Calculated properties

crystal & space group & case & theory & remark & result & lab value \\
\hline
Pt2Ag3 & I4/mmm & - & hybrid DFT (HSE06) & - & bulk elastic modulus 144 GPa & - \\
Sr2Pt & R-3m & - & DFT (PBEsol) & - & volumetric mass density 5.570 g cm⁻³; mean nearest-neighbor separation 2.973 angstrom; lattice parameter a 4.397 angstrom; c lattice constant 19.78 angstrom; average nearest-neighbor distance at the 3-coordinate Sr site 2.973 angstrom & - \\
CaHfPb2O6 & F-43m & - & DFT (PBEsol) & - & real refractive index (193 nm) 2.013; extinction coefficient κ (λ = 193 nm) 1.442; polarization-averaged long-wavelength refractive index 2.408; optical anisotropy Δn (n$_{e}$ − n$_{o}$) 0.000 & - \\
CO2-III & Cmce & at 6 GPa & rev-vdW-DF2 & - & direction-averaged hole mass m$_{h}$ (harmonic mean) 2.078 m_0 & - \\
HfNi$_{2}$As$_{2}$ & I4/mmm & - & DFT (LDA) & - & formation energy per atom -0.42 eV/atom & - \\
Sn$_{2}$Hg$_{3}$Se$_{2}$Te$_{3}$ & C2/m & - & DFT (PBEsol) & - & V/N 26.7 Å^3/atom & - \\
HfMoPtS$_{6}$ & P3m1 & - & vdW-DF3-opt2 & - & formation energy per atom -0.96 eV/atom & - \\
Ba2MnS3 & Pnma & - & vdW-DF2 & not the ground state & largest atomic spin magnetic moment 4.093 μB & ordered moment = 3.38 μB (orthorhombic Pnma, single crystal, for Mn, 4 K, single-crystal neutron diffraction) \\